First-principles data

r²SCAN gives CoZn3 (I4/mmm) a shear elastic modulus of 57 GPa and a Young's modulus of elasticity of 149 GPa.

DD-RSH-CAM with spin-orbit coupling gives In5As3Se3 (Pmm2) a calculated band gap E_g of 1.0 eV.

r²SCAN gives MnFe4Ga (P-3m1) a calculated band gap E_g of 0.0 eV.

r²SCAN gives the (111) surface of Cu (Fm-3m) a vacuum work function of 4.9 eV. Experiment gives it a work function of 4.9 eV (fcc, (111) face, STM local work function spectroscopy).